Simulation summary

## PtS (P4_2/m), -0.75% biaxial strain in the (001) plane
HISS+SOC results
atomic volume: 16.8 Å³ per atom
measured: unstrained PtS (P42/mmc): volume = 18.36 Å³/atom (diffraction)